DFT results

At the GGA-PBEsol level, Cs₂Zn₃S₄ (Ibam) shows a calculated max. energy gap near EF of 2.825 eV and a calculated occupied-unoccupied gap of 2.825 eV.
At the HISS level, In_Ga⁰ (site 2 of 2) in ScInGaN₃ (C2) (calculated in a cell of 36 atoms) shows a calculated max. energy gap near EF of 3.817 eV and a calculated occupied-unoccupied gap of 3.817 eV.
At the HSE06 level, In2Ga2S3Te (Pm) shows a calculated max. energy gap near EF of 1.665 eV and a calculated occupied-unoccupied gap of 1.665 eV.
At the HSE06+D3(BJ) level, As_S (site 2 of 4) in In₃Ga₅Se₄S₄ (P1) (site fraction 1/8) shows a calculated max. energy gap near EF of 0.752 eV and a calculated occupied-unoccupied gap of 0.000 eV.
According to HSE06, Ca₂BiI (R3̄m) has a calculated max. energy gap near EF of 1.663 eV and a calculated occupied-unoccupied gap of 1.663 eV.
According to r²SCAN, La substituting for Y in fergusonite YNbO4 (C2/c) (1 in 8) has a calculated max. energy gap near EF of 4.160 eV and a calculated occupied-unoccupied gap of 4.160 eV. In experiments on undoped YNbO4 (monoclinic fergusonite, C2/c), the band gap is 4.55 eV (powder, UV-vis diffuse reflectance).
At the LDA level, Zr_Pt in 1T-PtS₂ (site fraction 1/9) shows a calculated max. energy gap near EF of 0.449 eV and a calculated occupied-unoccupied gap of 0.449 eV. As measured, undoped PtS2 (P-3m1) has a band gap of 0.95 eV (layer-type structure).
According to GGA-PBEsol, Te_Sb (site 1 of 3) in Al₈P₂As₃Sb₃ (Cm) (site fraction 1/12) has a calculated max. energy gap near EF of 0.818 eV and a calculated occupied-unoccupied gap of 0.000 eV.
According to LDA, a two-dimensional crystal of Zr₂Se₃Te has a calculated max. energy gap near EF of 0.213 eV and a calculated occupied-unoccupied gap of 0.213 eV.
At the GGA-PBEsol level, Vac_Te⁰ in PbTe₂ (Pa3̄) (calculated in a cell of 24 atoms) shows a calculated max. energy gap near EF of 0.215 eV and a calculated occupied-unoccupied gap of 0.215 eV.
According to HSE06@PBE, Ge_C⁰ (site 2 of 4) in SiGe₃C₄ (Cm) (calculated in a cell of 32 atoms) has a calculated max. energy gap near EF of 1.941 eV and a calculated occupied-unoccupied gap of 1.941 eV.
At the GAM level, P_Si (site 5 of 6) in Sn₂Ge₂Si₃ (P1) (site fraction 1/12) shows a calculated max. energy gap near EF of 0.277 eV and a calculated occupied-unoccupied gap of 0.000 eV.